Formula & Space group & Case & experiment & Functional & Result \\
\hline
β-InSe & P63/mmc & sheet, 3 layers & InSe (layered, R3m): electron affinity = 4.45 eV (few layers) & HSE06+D3(BJ)-ATM & electron affinity (EA) 4.39 eV \\
Ba2Li2CS & P-6m2 & (11-20) surface, 4.1 Å film & - & DFT (r2SCAN) & avg. NN distance r$_{NN}$ 2.425 Å; film thickness t from the outermost nuclear positions 2.658 Å; shortest nearest-neighbor distance 2.158 Å \\
Co$_2$PdNi (110) & Pmmm & 8.3 Å thick film & - & SevenNet-0 (machine-learned potential) & surface energy γ 1.50 J m-2 \\
Mg$_3$CdZn$_2$Se$_6$ & P3m1 & neutral missing Se atom (site 2 of 6), 36-atom cell, μ$_i$ = μ$_i$(pure element) & - & DFT (r2SCAN) & defect formation enthalpy ΔH$_f$ 4.18 eV \\
antiferrodistortive SrTiO$_3$ & - & - & volume = 11.84 Å³/atom (diffraction) & MACE-MPA-0 (machine-learned potential) & V/N 12.2 A^3/atom \\
Pb$_6$SeTe$_5$ & P$\bar{1}$ & Sb substituting for Te (site 2 of 3), 1/10 substitution & - & PET-OMat-S (machine-learned potential) & substitution energy E$_{sub}$ 1.28 eV \\
Ni (111) & - & 18.0 Å thick film & work function = 5.24 eV (single crystal, (111) face, recommended from several methods) & DFT (PBE) & work function 5.09 eV \\
PbSnSSe (11$\bar{2}$0) & R3m & 8.4 Å thick film & - & DFT (PBEsol) & avg. NN distance r$_{NN}$ 2.695 Å; film thickness t from the outermost nuclear positions 6.457 Å; shortest nearest-neighbor distance 2.626 Å \\